Computed values

At the PBE+D3(BJ) level, Hg4MgSSe4 [Imm2] (remark: doubtful: the cell isn't fully relaxed) shows a calculated VBM–CBM gap of 0.00 eV.
At the mBJ level, MgZnO2 [Pmn21] (+2% uniaxial strain along [010]) shows an electron band mass of 0.42 m_e.
At the vdW-DF-cx level, monoclinic HfO2 (-2.25% (001) biaxial strain, out-of-plane dimension fixed) (remark: doubtful) shows a harmonic mean of the directional hole effective masses of 3.506 m_e.
According to SevenNet-l3i5 (machine-learned potential), TaNbC2 [P-3m1] (on the lattice of TaMoC2) (remark: without LO-TO splitting) has a highest Γ-point phonon frequency of 581 1/cm.
At the rev-vdW-DF2 level, PbSnO2 [Pma2] shows a unit-cell parameter a of 4.614 Å, a cell length b of 5.563 Å, a unit cell dimension c of 5.853 Å, a density ρ of 7.912 g/cm^3, a mean nearest-neighbour distance of 2.169 Å and a minimum distance from Sn to its nearest neighbors of 2.113 Å.
According to GGA-PBE, AlB5N6 [P3m1] (under uniaxial strain of -2% in the [1-100] direction) has a calculated Eg^dir of 4.323 eV.
At the MACE-MPA-0 (machine-learned potential) level, a 2D form of NbSe2 (under an in-plane biaxial strain of +1.2%) (remark: without LO-TO splitting) shows a highest Γ-point phonon frequency of 287 1/cm.
According to PBE+SOC, Sn2GeTe3 [P-3m1] (under uniaxial strain of +2.4% in the [1-100] direction) has a calculated VBM–CBM gap of 0.00 eV.
According to rigid-ion Morse (force field), GeSiO4 [Cmmm] (+2.4% strain along [100], no Poisson relaxation) has an E_strained − E_unstrained of 6.811 meV atom⁻¹ and a uniaxial tensile stress (negative in compression) of 9.828 GPa.
At the r2SCAN meta-GGA level, L10 NiFe [P4/mmm] (under uniaxial strain of -3% in the [110] direction) shows an average volume per atom of 11.1 A^3/atom. In the lab, unstrained NiFe (P4/mmm) shows a volume of 11.49 Å³/atom (diffraction).
At the SevenNet-0 (machine-learned potential) level, Sc4N3F3 [C2] shows a heat of formation of -2.53 eV/atom.
At the GGA-PBEsol level, Ce2YScO6 [P3m1] (at 6 GPa) shows a unit-cell parameter a of 3.649 Å, a unit cell dimension c of 11.24 Å, a density ρ of 6.532 g/cm^3, a mean nearest-neighbour distance of 2.212 Å, a minimum distance from O to its nearest neighbors of 2.007 Å and a d_max from O to its first coordination shell of 2.987 Å.
At the GGA-PBE level, Pb2ZrTiO6 [Imm2] (+1.5% shear strain between [001] and [010]) shows a harmonic mean of the directional hole effective masses of 0.535 m_e.
According to PET-OMat-S (machine-learned potential), AlCoNb2S2 [Pm] (under uniaxial strain of -1% in the [100] direction) has an average volume per atom of 15.4 A^3/atom.
At the DFT-LDA level, GaIn3O6 [R3] shows an average volume per atom of 11.7 A^3/atom.
According to CHGNet 0.3.0 (machine-learned potential), dhcp Al [P63/mmc] has a B0 of 53 GPa. Measurements on Al (face-centred cubic, Fm-3m) find a bulk modulus of 76.9 GPa (literature experiment).